First-principles data

Crystal & Space group & Case & expt. & Theory & Remark & Highest zone-center phonon [cm-1] \\
\hline
WMoS4 & P-6m2 & -1% uniaxial strain along [11-20] & - & PBE+D3(BJ) & without LO-TO splitting & 469 \\
Ga2PAs & P3m1, trigonal & - & - & GFN1-xTB (tight binding) & without LO-TO splitting & 301 \\
NaO4I & I4_1/a, tetragonal & - & highest zone-centre phonon = 847.3 cm⁻¹ (powder, 293 K, Raman) & CHGNet 0.3.0 (machine-learned potential) & without LO-TO splitting & 766 \\
LaTi2ScO6 & Cm, monoclinic & - & - & SevenNet-l3i5 (machine-learned potential) & without LO-TO splitting & 611 \\
Cd5S2Se2Te & I-4m2, tetragonal & -4.5% [001] uniaxial strain & - & Stillinger-Weber (force field) & without LO-TO splitting & 380 \\
Cd5Ge3H & I4/mcm, tetragonal & - & - & PET-OMAD-S (machine-learned potential) & without LO-TO splitting & 517 \\
MgZn3S3Te & P3m1 & - & - & PBEsol & without LO-TO splitting & 362 \\
PbGe5 & I-4m2, tetragonal & - & - & LDA & without LO-TO splitting & 266 \\
K2PdC2 & P-3m1, trigonal & -1.2% [0001] uniaxial strain & unstrained K2PdC2 (P-3m1): highest zone-centre phonon = 1850 cm⁻¹ (powder, Raman) & PBE & without LO-TO splitting & 1868 \\
PbFe2OS2 & Pmmn, orthorhombic & - & - & SevenNet-0 (machine-learned potential) & doubtful: it relaxed to a cell whose proportions differ from the given one's by over 8%; without LO-TO splitting & 505 \\
MgAu2C2 & P-3m1, trigonal & - & - & PET-OMat-S (machine-learned potential) & without LO-TO splitting & 307 \\
Os & P63/mmc & - & - & PET-OMAD-S (machine-learned potential) & without LO-TO splitting & 225 \\
GaAlAsSb & P3m1, trigonal & - & - & PBE+D3 & without LO-TO splitting & 324 \\
Sr2CaHf2O7 & I4mm, tetragonal & - & - & MACE-MPA-0+D3(BJ) (machine-learned potential) & without LO-TO splitting & 767 \\
aluminium orthophosphate & I-4, tetragonal & -1.2% [110] uniaxial strain & - & PBEsol & without LO-TO splitting & 1091 \\
tellurium-I & - & uniaxial ε_[1-100] = +2.4%, ε_⊥ = 0 & unstrained Te (crystalline tellurium, P3121): highest zone-centre phonon = 142 cm⁻¹ (Raman scattering) & LDA & without LO-TO splitting & 126 \\
ScGaN2 & R-3m, rhombohedral & under biaxial strain of +1% in the (10-10) plane, other dimensions fixed & - & PBE & without LO-TO splitting & 603 \\
MoWTe4 & - & free-standing 2D crystal, both in-plane lattice constants changed by +0.75% & - & LDA & without LO-TO splitting & 290 \\
aluminum(III) oxide & R3m, rhombohedral & -2.4% [0001] uniaxial strain & unstrained Al2O3 (corundum, R-3c): highest zone-centre phonon = 751 cm⁻¹ (ceramic, Raman backscattering) & PBEsol & without LO-TO splitting & 839 \\
SnCdSSe & R3m, rhombohedral & - & - & PBEsol & without LO-TO splitting & 193 \\
ZrTi7Si8 & Pmmm, orthorhombic & - & - & PET-OMAD-S (machine-learned potential) & without LO-TO splitting & 382 \\
MnFeCo3Ni3 & R-3m & - & - & MACE-MPA-0 (machine-learned potential) & without LO-TO splitting & 281 \\
Zr2CN & P4/mmm & -3% uniaxial strain along [001] & - & LDA & without LO-TO splitting & 615 \\
Ga2AlSb3 & Imm2, orthorhombic & - & - & PET-OMat-S (machine-learned potential) & without LO-TO splitting & 306 \\